First-principles data

PET-OMAD-S (machine-learned potential) predicts that B2PSb [P3m1] has a formation energy of 0.1 eV/atom. r2SCAN predicts that Mg2CdZn3O6 [Cm, monoclinic] has a formation energy of -2.0 eV/atom. MACE-MPA-0 (machine-learned potential) predicts that Pb3Ti2ZrO9 [P4/mmm, tetragonal] has a formation energy of -2.5 eV/atom. PBEsol predicts that Cu2SnS3 [Cc, monoclinic] has a formation energy of -0.4 eV/atom. Experiment gives it a formation enthalpy of -263.8 kJ/mol, or -0.4557 eV/atom (powder, measured enthalpy of 2CuS + SnS reaction). PBEsol predicts that HfZr5N6 [Pmmm] has a formation energy of -2.0 eV/atom. PBE+U gives RuV3O9 [C2/c, monoclinic] a formation energy of -2.1 eV/atom. PET-OMAD-S (machine-learned potential) predicts that HgZnGaAs2 [P2/m] has a formation energy of 0.1 eV/atom. r2SCAN predicts that SrIrCd4 [Pmma] (remark: doubtful: it includes the strain energy of another functional's geometry) has a formation energy of -0.2 eV/atom.